## Al5Au4Cu (#187)
DFT (PBEsol) results
average volume per atom: 15.9 Å3/atom

## AgCu2Sn2 (#156)
SevenNet-l3i5 (machine-learned potential) results
C11: 88.41 GPa
C12: 88.15 GPa
C13: 61.13 GPa
C33: 119.4 GPa
C44: 12.98 GPa

## Co5NiTi4 (#123)
DFT (PBE) results
electron spin polarization in an energy window around EF: -9.59 %

## ZrSiGe2 (Amm2)
PET-OMat-S (machine-learned potential) results
bulk modulus K: 84 GPa

## Cs4F12PdPt (#166)
PET-MAD-S 1.6 (machine-learned potential) results
wavenumber of the lowest-lying optical phonon at the Brillouin zone centre (negative if imaginary): 39.85 1/cm

## ordered Ga0.5Al0.5P (#160)
DFT (PBEsol) results
E_f: -0.49 eV atom⁻¹

## ordered Zn0.5Hg0.5Se0.5Te0.5 (#160), -3% (10-10) biaxial strain
Stillinger-Weber (force field) results
average volume per atom: 27.0 Å3/atom

## Ca2SiCO6 (R32), +2.4% biaxial strain in the (0001) plane
DFT (PBE) results
average volume per atom: 13.9 Å3/atom

## rock-salt CsCl (Fm-3m)
PET-MAD-S 1.6 (machine-learned potential) results
average volume per atom: 42.7 Å3/atom
measured: volume = 43.24 Å³/atom (diffraction)

## ordered Mg0.5Hg0.5In2S4 (#216), +3% (110) biaxial strain
DFT (r2SCAN) results
me*: 0.11 m₀

## AsB2N (#12), -1% (001) biaxial strain
rVV10 results
average volume per atom: 11.1 Å3/atom

## Ag3Au (#166)
DFT (PBEsol) results
remark: doubtful: it includes the strain energy of another functional's geometry
E_f: 0.00 eV atom⁻¹